* Ba4PtSe3 (R-3m): r2SCAN, of the electrons alone, at long wavelengths birefringence magnitude 0.005, refraction index 2.384
* Zn2SiO4 (R-3, #148): r2SCAN, of the electrons alone, at long wavelengths birefringence magnitude 0.031, refraction index 1.725; vs experiment: size of the birefringence = 0.03 (willemite, at 589 nm), refractive index = 1.691 (willemite, at 589 nm)
* Cs3BAs2 (Immm, #71): r2SCAN, of the electrons alone, at long wavelengths birefringence magnitude 0.444, refraction index 2.117
* LiKTe (P4/nmm, #129): r2SCAN, of the electrons alone, at long wavelengths birefringence magnitude 0.064, refraction index 2.031
* Pa3NaO8 (Cmmm, #65): r2SCAN, of the electrons alone, at long wavelengths birefringence magnitude 0.119, refraction index 2.270
* PbCsF3 (Amm2, #38): r2SCAN, of the electrons alone, at long wavelengths birefringence magnitude 0.014, refraction index 1.685; vs experiment: PbCsF3 (Pm-3m): refractive index = 1.599 (powder, at 589 nm, grain immersion)
* Pd3Cs2Te4 (Fmmm, #69): r2SCAN, of the electrons alone, at long wavelengths birefringence magnitude 0.427, refraction index 2.898
* IrGeP (Pmn21, #31): r2SCAN, of the electrons alone, at long wavelengths birefringence magnitude 0.695, refraction index 4.426
* half-Heusler IrTiSb (F-43m, #216): r2SCAN, of the electrons alone, at long wavelengths birefringence magnitude 0.000, refraction index 4.015
* CsSbO4H4 (C2, #5): HSE06, of the electrons alone, at long wavelengths birefringence magnitude 0.120, refraction index 1.657
* MoK2O2S2 (C2/c, #15): r2SCAN, of the electrons alone, at long wavelengths birefringence magnitude 0.333, refraction index 1.871
* ThO4C (Amm2, #38): HSE06, of the electrons alone, at long wavelengths birefringence magnitude 0.119, refraction index 1.914
* IrSi3P3 (Cm, #8): r2SCAN, of the electrons alone, at long wavelengths birefringence magnitude 0.207, refraction index 3.652
* Na2S (R3m, #160): r2SCAN, of the electrons alone, at long wavelengths birefringence magnitude 0.016, refraction index 1.838
* CsSrBr3 (Pnma): r2SCAN, of the electrons alone birefringence magnitude 0.008, refraction index 1.659
* NbCu2LiS4 (P-42m, #111): r2SCAN, of the electrons alone, at long wavelengths birefringence magnitude 0.481, refraction index 2.415